Simulation summary

DFT-PBE predicts that cesium trichlorostannate (P6_3mc) has a density of 2.93 g/cm³, an energy above competing phases of 37 meV/atom and a cohesive energy of 3.10 eV/atom. When CsSnCl3 (monoclinic, P21/c) is measured, the density is 3.46 g/cm³ (single crystal, X-ray density).
r²SCAN+U+rVV10 gives K2MnAuF8 (C2/m) a volume of 15.5 Å³/atom.
DFT-PBE gives Sm2Pt2Sb (P4/mbm) (remark: 4f moments left out) a net magnetic moment of 0.00 μB/atom.
r²SCAN+rVV10 gives NaAlS2 (I4/mcm) a formation energy of -1.38 eV/atom.
DFT-PBE gives W2Re5B4 (R-3m) a formation energy of -0.10 eV/atom.
DFT-r2SCAN predicts that Li2Be5H12 (P-4) has a volume of 8.4 Å³/atom.
DFT-r2SCAN predicts that RbPaF6 (Fm-3m) has an electronic permittivity by r2SCAN of 1.66.
DFT-r2SCAN predicts that orthorhombic calcium titanium trioxide (Pnma) has a volume of 11.1 Å³/atom. Measurements on it find a volume of 11.17 Å³/atom (diffraction).
r²SCANh predicts that Ba2PdH4 (Pnma) has a volume of 16.9 Å³/atom.
DFT-r2SCAN predicts that CeCo2Si2 (I4/mmm) (NSP calculation) has a volume of 14.9 Å³/atom. When CeCo2Si2 (I4/mmm) is measured, the volume is 15.34 Å³/atom (diffraction).
DFT-PBE gives CoSn(BO3)2 (R-3) a largest atomic moment of 2.54 μB, a magnetisation of 0.00 T and a lead of parallel spins over the best other order of -1 meV per magnetic atom. Measurements on it find a saturation moment per atom of 0.213 μB (powder, in a saturating field, 1.8 K, saturation magnetization in fields up to 14 T).
DFT-r2SCAN gives EuZn2Al2 (I4/mmm) a density of 5.76 g/cm³, an energy above competing phases of -72 meV/atom, a cohesive energy of 2.86 eV/atom and a states at Fermi level of 0.48 per eV per atom.
DFT-PBE gives FeSnSe2 (P2_1/c) a density of 4.96 g/cm³, an energy above competing phases of 46 meV/atom, a cohesive energy of 3.66 eV/atom and a states at Fermi level of 0.26 per eV per atom.
r²SCAN+rVV10 gives BaC6 (P6_3/mmc) a volume of 12.1 Å³/atom.
DFT-PBE gives CaUTe2 (P4/mmm) a largest atomic moment of 2.85 μB, a magnetisation of 0.00 T, a size of the spin polarisation at Fermi level of 0.0 % and a lead of parallel spins over the best other order of -5.8 meV per magnetic atom.
DFT-HSE06 gives AgCuO2 (C2/m) a volume of 13.2 Å³/atom. When AgCuO2 (R-3m) is measured, the volume is 12.39 Å³/atom (diffraction).
r²SCAN+rVV10 gives chromous sulfide (P4_2/mmc) a net magnetic moment of 0.00 μB/atom.
DFT-PBE predicts that KAuO (I4/mmm) has a formation energy of -0.87 eV/atom.
r²SCAN+rVV10 gives ordered Ba0.5Sr0.5PSe3 (Pc) a formation energy of -1.18 eV/atom.
DFT-PBE gives NaTl2YF6 (Fm-3m) a net magnetic moment of 0.00 μB/atom.
DFT-r2SCAN gives K2Cd(N3)4 (P-4) a density of 1.96 g/cm³ and a cohesive energy of 3.88 eV/atom.
r²SCAN+rVV10 gives TlBaCl5 (C2/c) a density of 4.54 g/cm³, an energy above competing phases of 50 meV/atom and a cohesive energy of 3.38 eV/atom.
G0W0 with the Bethe-Salpeter equation (from r²SCAN) predicts that RbAlS2 (C2/c) has a computed optical gap by G0W0 and the Bethe-Salpeter equation of 5.08 eV, an energy of the lowest direct exciton by G0W0 and the Bethe-Salpeter equation of 5.08 eV and a computed binding energy of the exciton that the optical gap counts of 0.47 eV.
HSEsol predicts that ZnTiS2Cl2 (P-3m1) has a computed least direct gap of 1.18 eV and a density of 3.26 g/cm³.
DFT-r2SCAN predicts that Si4As2S11 (C2) has a volume of 41.1 Å³/atom.
DFT-r2SCAN predicts that CuAuO2 (C2/m) has a volume of 12.7 Å³/atom.
r²SCAN+U gives Li2ZnMo2O5 (Cm) a volume of 10.6 Å³/atom.
DFT-PBE gives TmScPt2 (Fm-3m) (remark: 4f moments left out) a net magnetic moment of 0.00 μB/atom.
DFT-r2SCAN gives strontium tungsten oxide (P6_222) a formation energy of -2.78 eV/atom. When SrWO4 (I41/a) is measured, the formation enthalpy is -393 kcal/mol (298 K).
DFT-HSE06 gives CaZnSbF (P4/nmm) a computed band gap of 0.93 eV.
r²SCAN+U predicts that CsCaCeF6 (F-43m) has a volume of 21.2 Å³/atom.
DFT-r2SCAN predicts that KFe2N2 (I4/mmm) has a volume of 15.6 Å³/atom.